## Ba3Sc4O9 (R-3m)
r2SCAN meta-GGA results
frequency of the highest optical mode at q = 0 neglecting LO–TO splitting: 728 cm⁻¹

## NdCu3Fe4O12 (Im-3)
r²SCAN+U results
frequency of the highest optical mode at q = 0 neglecting LO–TO splitting: 594 cm⁻¹
ratio of strongest-line to total infrared intensity (I_max/I_tot): 60 %
integrated intensity of the strongest infrared band: 11749 km/mol per formula unit
volume-normalised total infrared band strength: 96.75 km/mol per Å³
wavenumber of the most intense infrared absorption band: 481 cm⁻¹

## Sr2CuN2 (I4/mmm)
r2SCAN meta-GGA results
frequency of the highest optical mode at q = 0 neglecting LO–TO splitting: 654 cm⁻¹
min. optical phonon freq.: 109 cm⁻¹
rms vibrational wavenumber: 292 cm⁻¹

## BaMg2In2 (I4/mmm)
r²SCAN+rVV10 results
frequency of the highest optical mode at q = 0 neglecting LO–TO splitting: 210 cm⁻¹
min. optical phonon freq.: 71 cm⁻¹
frequency of Ba vibrating in phase with its periodic images: 72.1 cm⁻¹

## K2ZnGe2O6 (C2221)
r2SCAN meta-GGA results
frequency of the highest optical mode at q = 0 neglecting LO–TO splitting: 860 cm⁻¹
intensity of the strongest IR band in the 770–1250 cm⁻¹ region relative to the total IR intensity at all frequencies: 12 %
IR intensity of the strongest mode between 770 and 1250 cm⁻¹: 599 km/mol per formula unit
total IR intensity per unit volume between 770 and 1250 cm⁻¹: 4.91 km/mol per Å³
strongest IR peak position (770–1250 cm⁻¹): 774 cm⁻¹

## Mg2Cu3Si (P63/mmc)
r2SCAN meta-GGA results
frequency of the highest optical mode at q = 0 neglecting LO–TO splitting: 371 cm⁻¹

## BaC4O4 (I4/mcm)
r²SCAN+rVV10 results
frequency of the highest optical mode at q = 0 neglecting LO–TO splitting: 1823 cm⁻¹
scattering efficiency S of the strongest band at Raman shifts from 120 to 400 cm⁻¹: 293.6 10⁻⁹ per cm and steradian
fraction of the full spectrum's integrated Raman intensity due to the strongest line from 120 to 400 cm⁻¹: 29 %
Raman efficiency summed over all non-longitudinal modes between 120 and 400 cm⁻¹: 681.0 10⁻⁹ per cm and steradian

## Cu12Al3Si (P4/mmm)
r2SCAN meta-GGA results
frequency of the highest optical mode at q = 0 neglecting LO–TO splitting: 305 cm⁻¹
min. optical phonon freq.: 77 cm⁻¹
rms vibrational wavenumber: 200.7 cm⁻¹

## pyrochlore Tm2Mn2O7
r2SCAN meta-GGA results
frequency of the highest optical mode at q = 0 neglecting LO–TO splitting: 737 cm⁻¹
experiment: highest zone-centre phonon = 597 cm⁻¹ (powder, Raman)

## NaNiB3O7 (Cmme)
r²SCAN+U results
frequency of the highest optical mode at q = 0 neglecting LO–TO splitting: 1237 cm⁻¹
ratio of strongest-line to total infrared intensity (I_max/I_tot): 19 %
integrated intensity of the strongest infrared band: 2487 km/mol per formula unit
volume-normalised total infrared band strength: 129.64 km/mol per Å³

## MnCr2Se2S2 (F-43m)
r2SCAN meta-GGA results
frequency of the highest optical mode at q = 0 neglecting LO–TO splitting: 346 cm⁻¹
ratio of strongest-line to total infrared intensity (I_max/I_tot): 65 %
integrated intensity of the strongest infrared band: 1113 km/mol per formula unit
volume-normalised total infrared band strength: 12.34 km/mol per Å³
wavenumber of the most intense infrared absorption band: 293 cm⁻¹

## LiMnFeF6 (P321)
r²SCAN+U results
frequency of the highest optical mode at q = 0 neglecting LO–TO splitting: 548 cm⁻¹